Computed values

According to PET-OMat-S (machine-learned potential), monoclinic Ti2GeSi3 (C2) has a mean atomic volume of 15 A^3/atom.
According to LDA (VWN), tetragonal CdSnO2 (P4mm) has a computed minimum direct energy gap of 1.091 eV.
In the lab, AlN (zincblende, F-43m) at ambient pressure shows a band gap of 5.4 eV (indirect). At the r2SCAN level, AlN (F-43m) (at 3 GPa) shows a computed Eg of 4.0 eV.
At the HSE06 level, monoclinic Al2In4As5Sb (Cm) (+1% biaxial strain in the (100) plane) shows a computed Eg of 0.9 eV.
Measurements on BiTeCl (P63mc) find an electron mass of 0.191 m_e (doped, in the basal plane, Shubnikov-de Haas oscillations). According to rVV10, hexagonal BiTeCl (P63mc) (+1.5% uniaxial strain along [0001], other dimensions held) has an average electron effective mass of 0.19 m₀.
Experimentally, unstrained WB (I41/amd) has a volume of 10.27 Å³/atom (diffraction). According to PBEsol, α-WB (-3% uniaxial strain along [001]) has a mean atomic volume of 10 A^3/atom.
According to MACE-MPA-0 (machine-learned potential), monoclinic Ni2Pt3Cu5 (P2/m) (remark: without LO-TO splitting) has an ω_max(Γ) of 232 1/cm.
At the PBEsol level, tetragonal In2Mn3Re3C2 (P-4m2) (remark: not the ground state) shows a minimum optical phonon frequency ω_min at the Γ point (imaginary modes negative) of 74.43 1/cm.
At the LAK level, cubic Li3Si (Pm-3m) shows a mean atomic volume of 15 A^3/atom.
At the PBE level, InGaAlAs3 (Imm2) (-1.5% uniaxial strain along [010], other dimensions held) shows a computed Eg of 0.3 eV.
Experiment gives AlGa2N3 (alloy, P63mc) a band gap of 4.09 eV (film, photoluminescence peak). According to PW91, trigonal AlGa2N3 (P3m1) (-1.5% uniaxial strain along [11-20]) has a computed minimum direct energy gap of 2.187 eV.
At the PBEsol level, an atomically thin sheet of WNbSe4 (+1% biaxial strain in its plane) shows a mean NN distance of 2.543 Å, a separation of the outermost nuclei along the surface normal of 3.370 Å, a minimum distance from W to its nearest neighbors of 2.529 Å and a longest W bond length in the first coordination shell of 2.551 Å.
At the MACE-MPA-0 (machine-learned potential) level, cubic IrMo2 (Fm-3m) shows a mean atomic volume of 18 A^3/atom.
According to LDA, TaNbVN3 (P3m1) (+2% uniaxial strain along [1-100]) has a density of states within about 0.2 eV of the Fermi energy of 0.134 states/eV per atom, a strain energy of 6.557 meV atom⁻¹ and a σ (uniaxial, tension positive) of 10.85 GPa.
Experimentally, FeLuO3 (P63cm) has an ordered moment of 2.84 μB (for Fe, 6 K, neutron diffraction). According to r2SCAN, monoclinic FeLuO3 (Cc) has a max. atomic spin moment ms of 4.050 μB.
At the r2SCAN level, tetragonal NbScCa2O6 (P4/mmm) shows a ρ of 4.037 g/cm^3, a mean NN distance of 2.107 Å, a unit cell dimension a of 4.004 Å, a lattice parameter c of 8.059 Å and a Ca-site bond length averaged over the 12 nearest neighbours of 2.852 Å.